Mn2CoAu (P4/mmm, No. 123); PBEsol (remark: not the ground state); cell parameter a 2.955 Å; c 6.186 Å; D_calc 11.24 g cm⁻³; average distance from each atom to its closest neighbor 2.549 Å; minimum interatomic distance 2.493 Å
Co3Se4 (C2/m), (001) surface, 15.8 Å film; rSCAN; density of states within about 0.2 eV of the Fermi energy 0.527 states/eV per atom; spin polarization near EF -3.09 %; maximum local spin moment 1.399 μ_B
A15 V3Si (Pm-3n), neutral Si vacancy, 32-atom cell; PBEsol; average outward displacement of the defect's nearest neighbors 0.029 Å; maximum change in position of a host atom 0.034 Å
(0 0 1) MnP-type nickel monosilicide surface (Pnma, No. 62), film thickness 5.6 Å; r²SCAN; work function φ 4.40 eV; vs observed: NiSi (Pnma): work function 4.82 eV
In2GaAlSe6 (Cm, No. 8); PET-OMat-S+D3(BJ) (machine-learned potential); formation enthalpy -0.56 eV atom⁻¹
Mg4SiGe (P4/mmm, No. 123), Ge_Si^0 defect, relative to the pure elements, supercell of 24 atoms; SevenNet-0 (machine-learned potential); formation energy E_f -0.51 eV
Zn2GeO4 (I-42d), (110) surface, 7.6 Å film; PBEsol; E_vac − E_VBM 7.48 eV
WMoSe4 (Pmmn, No. 59), free-standing 2D crystal, 2L; HSE06; calculated E_gap 1.72 eV; vs observed: Mo0.5W0.5Se2 (monolayer, P63/mmc): optical gap 1.63 eV (monolayer, 12 K, photoluminescence)
SiH (P-3m1, No. 164), free-standing 2D crystal, 1-layer-thick film; LDA; E_vac − E_VBM 5.23 eV
Na4Ta3NbO12 (Im-3m, No. 229); SevenNet-0 (machine-learned potential); atomic volume 12.7 Å3/atom
(0 1 0) Al2Ga2P2AsSb surface (Cm, No. 8), film thickness 8.0 Å; PBEsol; surface energy 0.69 J/m2
(11-20) CuPt-ordered InGaSb2 surface (R3m, No. 160), film thickness 4.5 Å; vdW-DF-cx; conduction band minimum below the vacuum level 3.62 eV
In3Al2PAs4 (Cm); PET-OMAD-S (machine-learned potential); formation enthalpy -0.29 eV atom⁻¹
InGaSbAs (R3m), (11-20) surface, 6.6 Å film; MACE-MPA-0 (machine-learned potential); surface energy 0.35 J/m2
WMo3N4 (P-6m2, No. 187); PET-OMat-S (machine-learned potential); lowest optical phonon frequency at Γ (imaginary shown as negative) 106.0 1/cm
hafnium triselenide (HfSe3), free-standing 2D crystal; PBEsol; conduction band minimum below the vacuum level 5.07 eV